Ba2LaTaO6 (P21/c), -1.2% biaxial strain in the (010) plane by r²SCAN => elastic strain energy 3.686 meV per atom, mean in-plane stress (negative in compression) -2.875 GPa
stannite Cu<sub>2</sub>HgSnS<sub>4</sub>, under 8 GPa by GW (G₀W₀@HSE06) => calculated bandgap 0.60 eV [measured: Cu2HgSnS4 (I-42m) at ambient pressure: band gap = 0.83 eV (powder, UV/Vis/NIR diffuse reflectance)]
Ag9Li (Pmmm) by WC => density of states within about 0.2 eV of the Fermi energy 0.262 states/eV per atom
ordered Ge<sub>0.9</sub>Sn<sub>0.1</sub> (I-4, #82), +1.6% (001) biaxial strain, out-of-plane dimension fixed by r²SCAN => average nearest-neighbour interatomic distance 2.503 Å, minimum first-shell distance around Ge 2.485 Å, d<sub>max</sub> from Ge to its first coordination shell 2.649 Å
HAlSeO<sub>5</sub> (C2/c, #15) by GGA-PBEsol (remark: doubtful) => hole effective mass (harmonic mean over directions) 2.814 m_e
ordered Ba<sub>0.375</sub>Sr<sub>0.625</sub>TiO<sub>3</sub> (P4/mmm, #123), +1.5% (110) biaxial strain by GGA-PBEsol => elastic strain energy 5.685 meV per atom, mean in-plane stress (negative in compression) 5.222 GPa
MgSnAs<sub>2</sub> (Cm, #8) by r²SCAN => volume 27.7 Å³ per atom
CaPd<sub>5</sub> (F-43m, #216) by PBEsol+U+SOC => density of states within about 0.2 eV of the Fermi energy 0.711 states/eV per atom
Ir3PtAl4 (P2/m) by r²SCAN => R(589 nm) 51.12 %, refractive index n (λ = 589 nm) 2.906, imaginary refractive index (589 nm) 2.920, refractive index n (λ = 193 nm) 2.206, imaginary refractive index (193 nm) 1.834
CoCu<sub>4</sub>Al<sub>7</sub> (Cmm2, #35), under 16 GPa by r²SCAN => density of states within about 0.4 eV of the Fermi energy 0.344 states/eV per atom
A15 V<sub>3</sub>Sn (Pm-3n, #223), uniaxial [111] strain of -1.2% by PET-MAD-S 1.6 (machine-learned potential) => volume 14.9 Å³ per atom [measured: unstrained V3Sn (Pm-3n): volume = 14.99 Å³/atom (diffraction)]
Mo<sub>2</sub>Co<sub>3</sub>Al (P4/mmm, #123) by r²SCAN => density of states within about 0.2 eV of the Fermi energy 0.442 states/eV per atom, ΔE relative to Cmmm -90.84 meV per atom
HfZrCSi (R3m, #160) by r²SCAN => ρ 8.125 g/cm^3, average nearest-neighbour interatomic distance 2.418 Å, a 3.324 Å, unit cell dimension c 19.86 Å, mean distance between the zirconium site and the 3 closest atoms 2.327 Å
PbWS2Se2 (C2/m) by r²SCAN+rVV10 => ρ 6.992 g/cm^3, average nearest-neighbour interatomic distance 2.517 Å, a 13.08 Å, unit-cell parameter b 3.455 Å, unit cell dimension c 7.080 Å, β angle of the conventional unit cell 114.5 degrees
Ag<sub>2</sub>Cu<sub>3</sub> (I4/mmm, #139) by GGA-PBEsol => density of states within about 0.2 eV of the Fermi energy 0.291 states/eV per atom
Fe<sub>3</sub>Ni<sub>2</sub> (R-3m, #166) by GGA-PBEsol (remark: doubtful) => net magnetic moment μ 0.52 Bohr magnetons per atom [measured: Fe0.6Ni0.4 (alloy, Fm-3m): saturation moment per atom = 1.78 μB (magnetisation)]
NaAlSi (P4/nmm, #129), -2% (001) biaxial strain by GGA-PBEsol (remark: without LO-TO splitting) => highest optical phonon frequency at Γ 413 cm-1
TiTa<sub>2</sub>SnSe<sub>8</sub> (P2/m, #10) by rev-vdW-DF2 => formation enthalpy -0.76 eV atom⁻¹
BaCo<sub>2</sub>Ga<sub>2</sub> (I4/mmm, #139) by PET-OMat-S (machine-learned potential) => formation enthalpy -0.15 eV atom⁻¹
WMo<sub>2</sub>S<sub>2</sub>Se<sub>4</sub> (P3m1, #156) by rev-vdW-DF2 => formation enthalpy -0.76 eV atom⁻¹
Ca<sub>2</sub>Ir<sub>4</sub>InSi<sub>3</sub> (P-4m2, #115) by r²SCAN => ρ 9.824 g/cm^3, average nearest-neighbour interatomic distance 2.572 Å, a 4.163 Å, unit cell dimension c 10.22 Å, mean distance between the indium site and the 4 closest atoms 2.580 Å
ZnRhSi<sub>2</sub> (P4/nmm, #129) by v2-sregTM => density of states within about 0.2 eV of the Fermi energy 0.300 states/eV per atom
ordered GaSe<sub>0.5</sub>S<sub>0.5</sub> (R3m, #160), +2% (0001) biaxial strain, out-of-plane dimension fixed by r²SCAN+D3(BJ) => lowest ω<sub>opt</sub>(Γ) (< 0 if imaginary) 61.80 cm-1
CaMnSb<sub>2</sub> (P4/nmm, #129), +3% (001) biaxial strain, out-of-plane dimension fixed by r²SCAN => highest spin magnetic moment among all atomic sites 4.135 μ_B, elastic strain energy 17.78 meV per atom, mean in-plane stress (negative in compression) 3.373 GPa